Task: estimate the SevenNet-0 (machine-learned potential) result for BaCaV2O6 (space group P4/mmm).
Answer: C44 61.04 GPa

Q: What does rigid-ion Morse (force field) give for strontium zirconium titanium oxide (Sr2ZrTiO6) (space group No. 38) (remark: doubtful)?
A: The C44 is 90.32 GPa, the ν_VRH is 0.257, the isotropic aggregate VP is 7.784 km s⁻¹, the transverse elastic wave velocity in the polycrystal is 4.453 km s⁻¹ and the Debye characteristic temperature from elastic data is 621.5 K.

Task: estimate the SevenNet-l3i5 (machine-learned potential) result for Cu2AlGaO4 (space group P-3m1).
Answer: C44 32.46 GPa

Task: estimate the MACE-MPA-0 (machine-learned potential) result for indium gallium aluminum oxide (In2GaAlO4) (space group No. 164).
Answer: C44 35.77 GPa

Task: estimate the PET-OMat-S (machine-learned potential) result for Ti2Ni2AlP (space group R3m).
Answer: C44 78.58 GPa

Task: estimate the PET-OMat-S (machine-learned potential) result for intermetallic Fe3In2 (space group No. 166).
Answer: C44 30.43 GPa

Task: estimate the SevenNet-0 (machine-learned potential) result for indium gallium aluminum phosphide (InGaAlP3) (space group No. 156) (using the InGaAlAs3 cell parameters).
Answer: C44 29.07 GPa, ν_VRH 0.157, isotropic aggregate VP 4.821 km s⁻¹, transverse elastic wave velocity in the polycrystal 3.075 km s⁻¹ and Debye characteristic temperature from elastic data 341.6 K

Task: estimate the SevenNet-0 (machine-learned potential) result for Sc4HgPb (space group P-6m2).
Answer: C44 9.07 GPa

Task: estimate the rigid-ion Morse (force field) result for lithium strontium magnesium oxide (Li2Sr2Mg2O5) (space group No. 164).
Answer: C44 65.53 GPa

Task: estimate the PBE result for Sn2Ge7Si (space group R3m).
Answer: C44 33.45 GPa, ν_VRH 0.224, empirically estimated Vickers hardness 5.474 GPa, isotropic aggregate VP 4.548 km s⁻¹, transverse elastic wave velocity in the polycrystal 2.713 km s⁻¹ and Debye characteristic temperature from elastic data 301.4 K

Q: What does MACE-MPA-0 (machine-learned potential) give for NaLiVNbS6 (space group No. 146)?
A: The C44 is 6.78 GPa, the ν_VRH is 0.270, the isotropic aggregate VP is 3.881 km s⁻¹, the transverse elastic wave velocity in the polycrystal is 2.179 km s⁻¹ and the Debye characteristic temperature from elastic data is 258.8 K.

Q: What does PET-OMat-S (machine-learned potential) give for AlNb2AsS4 (space group No. 164)?
A: The C44 is 20.46 GPa, the ν_VRH is 0.313, the isotropic aggregate VP is 5.523 km s⁻¹, the transverse elastic wave velocity in the polycrystal is 2.881 km s⁻¹ and the Debye characteristic temperature from elastic data is 359.0 K.

Task: estimate the PET-OMAD-S (machine-learned potential) result for cadmium zinc sulfide (Cd2ZnS3) (space group No. 156) (using the Cd2ZnSe3 cell parameters).
Answer: C44 19.90 GPa, ν_VRH 0.233, isotropic aggregate VP 3.925 km s⁻¹, transverse elastic wave velocity in the polycrystal 2.315 km s⁻¹ and Debye characteristic temperature from elastic data 257.3 K

Task: estimate the MACE-MPA-0 (machine-learned potential) result for CaZr2Pb2 (space group P4/nmm).
Answer: C44 28.71 GPa

Task: estimate the PBE result for Hf2Si2PBr (space group No. 99) (using the Hf2Si2PCl cell parameters).
Answer: C44 92.75 GPa

Task: estimate the PET-MAD-S 1.6 (machine-learned potential) result for intermetallic Pt2CuAl (space group No. 119).
Answer: C44 41.94 GPa, ν_VRH 0.385, isotropic aggregate VP 4.215 km s⁻¹, transverse elastic wave velocity in the polycrystal 1.825 km s⁻¹ and Debye characteristic temperature from elastic data 254.1 K

Q: What does rVV10 give for Zr2SSe2Te (space group No. 156)?
A: The C44 is 5.23 GPa.

Task: estimate the MACE-MPA-0 (machine-learned potential) result for IrNiSi4 (space group R-3m).
Answer: C44 38.93 GPa, ν_VRH 0.402, isotropic aggregate VP 5.601 km s⁻¹, transverse elastic wave velocity in the polycrystal 2.266 km s⁻¹ and Debye characteristic temperature from elastic data 312.8 K

Task: estimate the MACE-MPA-0 (machine-learned potential) result for cobalt titanium silicide (Co3Ti2Si4) (space group No. 164).
Answer: C44 59.11 GPa, ν_VRH 0.347, isotropic aggregate VP 6.676 km s⁻¹, transverse elastic wave velocity in the polycrystal 3.233 km s⁻¹ and Debye characteristic temperature from elastic data 448.4 K

Measurements on YAlO3 (Pnma) find a longitudinal speed of sound of 8.13 km/s (at room temperature, from the elastic moduli and density). Measurements on YAlO3 (perovskite structure, Pnma) find a transverse speed of sound of 4.57 km/s (polycrystal).
Q: What does SevenNet-l3i5 (machine-learned potential) give for yttrium orthoaluminate (YAlO3) (space group No. 146)?
A: The C44 is 57.64 GPa, the ν_VRH is 0.277, the isotropic aggregate VP is 7.117 km s⁻¹, the transverse elastic wave velocity in the polycrystal is 3.952 km s⁻¹ and the Debye characteristic temperature from elastic data is 565.8 K.

Task: estimate the PET-OMAD-S (machine-learned potential) result for ordered Sc0.5In0.5N (space group No. 123).
Answer: C44 118.1 GPa

Q: What does PBEsol give for yttrium gallium aluminum nitride (YGaAlN3) (space group No. 156) (remark: doubtful: the cell is unstable against strain in DFT)?
A: The C44 is 79.20 GPa.

When unstrained TiN (cubic, Fm-3m) is measured, the Poisson's ratio is 0.19. When unstrained TiN (rock-salt (B1), Fm-3m) is measured, the Debye temperature is 636 K.
Q: What does PBEsol give for TiN (space group Fm-3m) (on the lattice of HfN)?
A: The C44 is 132.6 GPa, the ν_VRH is 0.142, the isotropic aggregate VP is 7.366 km s⁻¹, the transverse elastic wave velocity in the polycrystal is 4.758 km s⁻¹ and the Debye characteristic temperature from elastic data is 690.0 K.

Task: estimate the SevenNet-l3i5 (machine-learned potential) result for intermetallic Nb3W3PtAl (space group No. 146).
Answer: C44 85.14 GPa, ν_VRH 0.350, isotropic aggregate VP 4.728 km s⁻¹, transverse elastic wave velocity in the polycrystal 2.270 km s⁻¹ and Debye characteristic temperature from elastic data 297.2 K

Q: What does PBEsol give for copper indium gallium oxide (Cu2InGaO4) (space group No. 164)?
A: The C44 is 22.61 GPa, the ν_VRH is 0.364, the isotropic aggregate VP is 5.674 km s⁻¹, the transverse elastic wave velocity in the polycrystal is 2.624 km s⁻¹ and the Debye characteristic temperature from elastic data is 381.2 K.

Task: estimate the RPBE result for cubic cesium tin chloride.
Answer: C44 6.54 GPa, ν_VRH 0.293, isotropic aggregate VP 3.184 km s⁻¹, transverse elastic wave velocity in the polycrystal 1.723 km s⁻¹ and Debye characteristic temperature from elastic data 170.4 K

Q: What does CHGNet 0.3.0 (machine-learned potential) give for Pr2PdO4 (space group I4/mmm)?
A: The C44 is 10.06 GPa, the ν_VRH is 0.406, the isotropic aggregate VP is 4.579 km s⁻¹, the transverse elastic wave velocity in the polycrystal is 1.819 km s⁻¹ and the Debye characteristic temperature from elastic data is 249.5 K.

Q: What does PET-OMat-S (machine-learned potential) give for Cs4RhCuC4 (space group P-3m1)?
A: The C44 is 3.86 GPa.

Q: What does MACE-MPA-0 (machine-learned potential) give for CdZn4O5 (space group R3m)?
A: The C44 is 26.58 GPa.

Task: estimate the PET-OMat-S (machine-learned potential) result for Fe6SnGeC2 (space group No. 123).
Answer: C44 89.99 GPa

Task: estimate the LDA result for intermetallic MoRu2Al (space group No. 225) (using the MoCo2Al cell parameters).
Answer: C44 196.8 GPa, ν_VRH 0.343, isotropic aggregate VP 7.905 km s⁻¹, transverse elastic wave velocity in the polycrystal 3.865 km s⁻¹ and Debye characteristic temperature from elastic data 565.6 K

Experimentally, unstrained GaAs (F-43m) has a longitudinal speed of sound of 5.24 km/s, a transverse speed of sound of 3.35 km/s (300 K) and a Debye temperature of 360 K (300 K).
Task: estimate the PBEsol result for gallium arsenide (GaAs) (space group No. 186) (using the InAs cell parameters).
Answer: C44 26.93 GPa, isotropic aggregate VP 3.829 km s⁻¹, transverse elastic wave velocity in the polycrystal 2.646 km s⁻¹ and Debye characteristic temperature from elastic data 282.0 K